Calculated properties

Tb3Sb5O12 (space group I-43m) by DFT-HSE06 (remark: 4f levels left out) → computed smallest direct band-gap energy Eg,dir 4.26 eV
triclinic Ag2W2O7 (silver ditungstate) (space group P-1) by DD-r²SCANH with spin-orbit coupling → computed VBM–CBM gap 3.42 eV
YbP (space group Fm-3m) by DFT-r2SCAN → volume 22.0 Å^3/atom [expt.: volume = 21.39 Å³/atom (diffraction)]
monoclinic Y5Ge2O12 (space group C2/m) by DFT-r2SCAN → lowest plasma energy ħω_p over all polarisations 0.65 eV, middle principal plasma frequency normalised by the highest 0.53, integrated solar absorptance A_sol of an optically flat surface 89 %, daylight transmittance at a film thickness of 200 nm 59 %, plasmonic quality factor −ε1/ε2 at 555 nm 0.00, optical reflectivity at a wavelength of 555 nm 7 %